First-principles data

Q: What does PET-OMAD-S (machine-learned potential) give for SnHg2ZnS4 (I-42m)?
A: The atomic volume is 25.1 A^3/atom.

Q: What does TM give for HfZr2Co3Zn3In3 (Imm2) (remark: doubtful: the cell isn't fully relaxed)?
A: The atomic volume is 15.8 A^3/atom.

Task: estimate the PBEsol result for ScGaAlN3 (Imm2, #44).
Answer: atomic volume 9.7 A^3/atom

Task: estimate the r2SCAN+rVV10 result for FeIn3 (P42/mnm, #136).
Answer: atomic volume 20.5 A^3/atom

Task: estimate the r2SCAN result for NaY2AgSe4 (P2/m) (-3% uniaxial strain along [010]).
Answer: atomic volume 24.5 A^3/atom

Task: estimate the SevenNet-l3i5 (machine-learned potential) result for SrAs3 (C2/m, #12).
Answer: atomic volume 26.6 A^3/atom

Task: estimate the r2SCAN result for Mg2Sc6FeCo3 (I4mm, #107).
Answer: atomic volume 18.3 A^3/atom

Q: What does MACE-MPA-0 (machine-learned potential) give for LaCuOS (Cmme, #67)?
A: The atomic volume is 18.3 A^3/atom.
As measured, LaCuOS (P4/nmm) has a volume of 17.00 Å³/atom (diffraction).

Task: estimate the AM05 result for Ta3CrRu4 (Im-3m).
Answer: atomic volume 14.9 A^3/atom

Q: What does optB88-vdW give for Ca6CuAu2Bi3 (Immm, #71)?
A: The atomic volume is 26.8 A^3/atom.

Task: estimate the r2SCAN result for MgS (P63mc, #186).
Answer: atomic volume 22.7 A^3/atom
Measurements on MgS (Fm-3m) find a volume of 17.61 Å³/atom (diffraction).

Q: What does HSE06 give for Ir3ZnGa2 (P4/mmm, #123)?
A: The atomic volume is 13.7 A^3/atom.

Q: What does HSE06 give for HfNiP (P-6m2, #187) (-2.4% biaxial strain in the (0001) plane)?
A: The atomic volume is 13.9 A^3/atom.

Q: What does vdW-DF-cx give for Li5TaO5 (C2/m)?
A: The atomic volume is 9.9 A^3/atom.

Q: What does LDA give for In2Ga2AlAs5 (R3m, #160)?
A: The atomic volume is 24.4 A^3/atom.

Q: What does PBEsol+U+D4 give for CaCu2SiO4 (I-42m) (remark: doubtful: it relaxed to a cell whose proportions differ from the given one's by over 8%)?
A: The atomic volume is 11.7 A^3/atom.

Task: estimate the CHGNet 0.3.0+D3(BJ) (machine-learned potential) result for Cs2KMoBrF5 (I4mm).
Answer: atomic volume 23.4 A^3/atom

Q: What does HSE06 give for Ba4Pb2BiAsSb2 (Pm)?
A: The atomic volume is 41.2 A^3/atom.

Q: What does PBEsol give for Cs2MoOCl5 (I4mm)?
A: The atomic volume is 29.1 A^3/atom.

Q: What does r2SCAN give for MgMnAu3Sn (R3m, #160) (remark: not the ground state)?
A: The atomic volume is 19.5 A^3/atom.

Task: estimate the HSE06 result for PtCu3 (Pm-3m) (+2.4% biaxial strain in the (001) plane).
Answer: atomic volume 12.9 A^3/atom

Q: What does Stillinger-Weber (force field) give for Cd4HgSSe4 (R3m, #160)?
A: The atomic volume is 27.2 A^3/atom.

Q: What does HSE06 give for Sn3Si7 (I-4m2)?
A: The atomic volume is 24.0 A^3/atom.

Task: estimate the rev-vdW-DF2 result for WPt2Cu (P4/mmm) (+1.5% biaxial strain in the (100) plane).
Answer: atomic volume 14.8 A^3/atom

Task: estimate the PET-MAD-S 1.6 (machine-learned potential) result for La6Al3ZnCd2 (Cmmm, #65).
Answer: atomic volume 28.3 A^3/atom

Q: What does HSE12s give for Zr2Hf2CoIrSi4 (C222, #21)?
A: The atomic volume is 17.1 A^3/atom.

Task: estimate the MACE-MPA-0 (machine-learned potential) result for AlB3N3P (R3m).
Answer: atomic volume 8.5 A^3/atom

Task: estimate the N12 result for W2Pt (I4/mcm, #140).
Answer: atomic volume 16.1 A^3/atom

Task: estimate the PBEsol result for RhCuAl4 (P4/mcc, #124).
Answer: atomic volume 15.2 A^3/atom

Task: estimate the SCAN+rVV10 result for HfNb3C4 (Pm-3m).
Answer: atomic volume 11.4 A^3/atom

Task: estimate the PET-MAD-S 1.6 (machine-learned potential) result for NaLiZrSe3 (C2/m, #12) (-0.8% biaxial strain in the (001) plane).
Answer: atomic volume 22.1 A^3/atom

Q: What does LDA give for ordered Sn0.25Si0.125Ge0.625 (Cm, #8) (+3% biaxial strain in the (001) plane)?
A: The atomic volume is 25.8 A^3/atom.